Simulation summary

formula & symmetry & measured & theory & cell volume per atom [Å^3/atom] \\
\hline
IrICl2 & C2/m & - & r2SCAN+rVV10 & 26 \\
cadmium tetraphosphide & P2_1/c & volume 20.67 Å³/atom (diffraction) & HSE06 & 21 \\